DFT results

r²SCAN run on Cr₂Be₁₇ (R3̄m, rhombohedral), ISPIN = 1 finished: cell volume per atom = 8 Å³ per atom
r2SCAN+U run on Cu₅Al₃F₂₄ (C2/m, monoclinic) finished: cell volume per atom = 15 Å³ per atom
r²SCAN run on Pd2C (Amm2) finished: cell volume per atom = 13 Å³ per atom
r²SCAN run on YPd₄Ga₃ (R3, rhombohedral) finished: cell volume per atom = 16 Å³ per atom
r²SCAN run on Li₉Ca₂MgOF₁₃ (I4/mmm, tetragonal) finished: cell volume per atom = 9 Å³ per atom
r2SCAN+rVV10 run on AgRuS₃ (Pnma, orthorhombic) finished: cell volume per atom = 17 Å³ per atom
r2SCAN+rVV10 run on Fe₂CuAuP₂ (P2₁/m, monoclinic) finished: cell volume per atom = 12 Å³ per atom
r²SCAN run on YMgZrN₃ (C2/m, monoclinic) finished: cell volume per atom = 13 Å³ per atom
r2SCAN+rVV10 run on MgCO₃·5H₂O (P1̄, triclinic) finished: cell volume per atom = 8 Å³ per atom
r²SCAN run on BaGaGe (P3m1, trigonal) finished: cell volume per atom = 28 Å³ per atom
r²SCAN run on Pd₂MnIn (Pmma, orthorhombic) finished: cell volume per atom = 16 Å³ per atom
r²SCAN run on Pd2ScO4 (I41/a) finished: cell volume per atom = 11 Å³ per atom
r2SCAN+rVV10 run on Cu₂ZnAs₂ (P4₂/nmc, tetragonal) finished: cell volume per atom = 18 Å³ per atom
r²SCAN run on lithium metaborate (P4₁2₁2, tetragonal) finished: cell volume per atom = 7 Å³ per atom; vs observed: LiBO2 (P21/c): volume = 9.26 Å³/atom (diffraction)
r2SCAN+U+rVV10 run on AuVCl₆ (P2₁/c, monoclinic) finished: cell volume per atom = 25 Å³ per atom
r²SCAN run on Tm₃ScS₆ (C2/m, monoclinic) finished: cell volume per atom = 24 Å³ per atom
r2SCAN+rVV10 run on MoSi₂O₇ (P2₁, monoclinic) finished: cell volume per atom = 13 Å³ per atom
r2SCAN+U run on BaNiTiO₄ (P1, triclinic) finished: cell volume per atom = 12 Å³ per atom
r2SCAN+rVV10 run on In₄GeSb₂Te (I4̄2m, tetragonal) finished: cell volume per atom = 34 Å³ per atom
r²SCAN run on CaIn₃Ge₄ (I4̄m2, tetragonal) finished: cell volume per atom = 27 Å³ per atom
r2SCAN+rVV10 run on Bi4Sn2Te9 (P-3m1), no spin finished: cell volume per atom = 34 Å³ per atom
r²SCAN run on VCrBC (Cmcm, orthorhombic) finished: cell volume per atom = 9 Å³ per atom
r2SCAN+rVV10 run on VMnSb (P4/nmm, tetragonal) finished: cell volume per atom = 17 Å³ per atom
r2SCAN+rVV10 run on YAl₃Se₆ (P1, triclinic) finished: cell volume per atom = 26 Å³ per atom
r²SCAN run on Ga₄O₅ (Pnma, orthorhombic) finished: cell volume per atom = 12 Å³ per atom
r²SCAN run on Hf₂VN₄ (P1̄, triclinic) finished: cell volume per atom = 12 Å³ per atom
r²SCAN run on V₈GaC₄ (C2/m, monoclinic) finished: cell volume per atom = 11 Å³ per atom
r²SCAN run on CrFeP (P6̄2m, hexagonal) finished: cell volume per atom = 12 Å³ per atom; vs observed: CrFeP (Pnma): volume = 11.55 Å³/atom (diffraction)
r2SCAN+rVV10 run on copper antimony diselenide (Pm, monoclinic) finished: cell volume per atom = 25 Å³ per atom
r²SCAN run on HfAsN₃ (Pmn2₁, orthorhombic) finished: cell volume per atom = 13 Å³ per atom
r2SCAN+rVV10 run on elemental bismuth (I4̄3d, cubic) finished: cell volume per atom = 31 Å³ per atom; vs observed: Bi (R-3m): volume = 35.39 Å³/atom (diffraction)
r²SCAN run on NbTl₃Sn (R3̄m, rhombohedral) finished: cell volume per atom = 29 Å³ per atom